indium(II) selenide (InSe), 2D form | DFT-PBE | lattice parameter a: 4.109 Å | b: 11.26 Å | nearest-neighbor distance averaged over all atoms: 2.686 Å | distance between the outermost atomic planes: 3.391 Å
W$_4$PBr in No. 99, at the lattice parameters of W$_4$PI | rev-vdW-DF2 | nearest-neighbor distance averaged over all atoms: 2.699 Å | average distance from the Br site to its 13 nearest neighbors: 3.300 Å
La$_2$Mn$_2$O$_3$Se$_2$ in No. 139, spin-paired calculation | TPSS | calculated bandgap energy: 0.00 eV; vs measured: La2Mn2O3Se2 (I4/mmm): optical gap = 1.38 eV (powder, absorption onset)
Mg$_2$Cd$_2$S$_3$Se in No. 65 | PBEsol+D3(BJ) | volume: 18.8 Å3/atom
Ga2AlSbAs2 in Imm2 | PET-OMat-S (machine-learned potential) (remark: without LO-TO splitting) | ω$_{max}$(Γ): 343 1/cm
InGa$_2$Al$_3$N$_6$ in No. 156, ε_[0001] = -3%, uniaxial | PET-OMat-S (machine-learned potential) | volume: 11.7 Å3/atom
ordered Mo$_{0.5}$W$_{0.5}$ in No. 123 | r²SCAN+rVV10 | E$_f$: 0.40 eV/atom
Al$_2$NP in No. 156 | HSEsol | calculated minimum direct band gap: 0.215 eV
Co$_3$Cd$_2$C in No. 212 | DFT-PBE | volume: 12.5 Å3/atom
ordered WGe$_{0.25}$Si$_{1.75}$ in No. 6, +3.6% shear deformation between [100] and [010] | DFT-PBE | calculated bandgap energy: 0.00 eV
ordered Sn$_{0.5}$Si$_{0.5}$O$_2$ in No. 65, -1% isotropic strain within the (001) plane | DFT (LDA) (remark: without LO-TO splitting) | ω$_{max}$(Γ): 863 1/cm
RuCoNi2Si8 in P4mm | DFT-PBE | N(E) within ~0.4 eV of E$_F$: 0.299 states/eV per atom
ordered Mg$_{0.75}$Zn$_{0.25}$S in No. 221, -1.5% isotropic strain within the (001) plane | DFT-PBEsol (remark: doubtful) | lowest zone-center optical phonon frequency (negative if imaginary): -27.02 1/cm
WZ gallium(III) arsenide, +2% biaxial strain parallel to (10$\bar{1}$0), zero out-of-plane strain | GFN1-xTB (tight binding) | lowest zone-center optical phonon frequency (negative if imaginary): 50.39 1/cm
CrOBr, sheet, +1.5% biaxial strain in its plane | optB86b-vdW | net spin moment: 1.00 μB/atom
VW$_2$NbS$_8$ in No. 25, -1.6% isotropic strain within the (010) plane | r²SCAN+D3(BJ)-ATM | N(E) within ~0.4 eV of E$_F$: 0.178 states/eV per atom | spin polarisation in the vicinity of the Fermi level: -28.44 % | highest spin magnetic moment among all atomic sites: 1.000 μ_B